Within r²SCAN+D3(BJ), substitutional Li on the Na site (site 2 of 2) in rhombohedral SnSrNa2I6 (R3) (1 out of 6) is found to have a calculated widest gap near the Fermi level of 3.284 eV and a calculated gap between filled and empty levels of 3.284 eV.

Within HSE06, triclinic CoZn3Te4O12 (P-1) is found to have a calculated band gap of 4.11 eV.

Within r²SCAN+SOC, tetragonal plutonium oxyfluoride(100) surface (P4/nmm) (t_film = 7.8 Å) is found to have a largest spin moment on one atom of 4.880 μB and a largest orbital moment on one atom, in size of 1.413 μB.

Within r2SCAN, Li2Mn2TiSe6 (P-31m) is found to have a net magnetic moment of 0.73 μB/atom.

Within HSE06, Ag substituting for Cu in HfCu4Al (F-43m) (1 in 16) is found to have a substitution energy of 0.70 eV.

Within HSE06, a neutral F vacancy in trigonal lithium hexafluorotitanate (P-31m) (27 atoms/cell) is found to have a calculated widest gap near the Fermi level of 5.440 eV, a calculated gap between filled and empty levels of 0.481 eV, a net spin moment of the cell of 1 μB and a largest spin moment on one atom of 0.720 μB.

Mn substituting for Cu (site 1 of 4) in Pt4PdCu7 (P-3m1) (3.57% Mn) was studied in r²SCAN-L, where its density of states within about 0.4 eV of the Fermi level equals 0.412 states/eV per atom, its spin polarisation near the Fermi level equals -1.17 %, its net spin moment of the cell equals 4.35 μB and its largest spin moment on one atom equals 3.928 μB.

orthorhombic aluminum vanadate(110) surface (Cmcm) (t_film = 4.5 Å) was studied in r2SCAN, where its ionization energy equals 8.57 eV.

monoclinic CoMnCa2Ba2N4 (Cm) was studied in BEEF-vdW, where its density of states within about 0.4 eV of the Fermi level equals 0.476 states/eV per atom, its spin polarisation near the Fermi level equals 2.42 % and its largest spin moment on one atom equals 1.542 μB.

Within optB88-vdW, monoclinic AlNaSe2 (C2/m) is found to have a mean electron effective mass of 0.27 m_e.

Within PBEsol, tetragonal NiRhFeMo(100) surface (I-4m2) (t_film = 7.3 Å) is found to have a density of states within about 0.2 eV of the Fermi level of 1.003 states/eV per atom, a spin polarisation near the Fermi level of -12.82 % and a largest spin moment on one atom of 2.744 μB.

Within PBEsol, cubic PbRhMo6 (Pm-3) is found to have a density of states within about 0.4 eV of the Fermi level of 0.823 states/eV per atom and an energy of mixing from Mo3Rh and Mo3Pb in the Pm-3n structure of 18.71 meV/atom.

Si substituting for Sb in Cs2SnSb2 (C2/c) (1 in 12) was studied in MACE-MPA-0 (machine-learned potential), where its substitution energy equals 1.35 eV.

Within r2SCAN, orthorhombic Rh4AuIr27 (Cmmm) is found to have a density of states within about 0.4 eV of the Fermi level of 0.941 states/eV per atom.

rhombohedral chromium(III) chloride was studied in mBEEF, where its largest spin moment on one atom equals 3.007 μB. In experiments on it, the ordered moment is 2.86 μB (single crystal, for Cr, 5.5 K, single-crystal neutron diffraction).

Within PBEsol+D3(BJ), orthorhombic ordered Rb0.5Li0.5Br(100) surface (Immm) (t_film = 10.7 Å) (remark: doubtful: it includes the strain energy of another functional's geometry) is found to have a surface energy of 0.36 J/m2.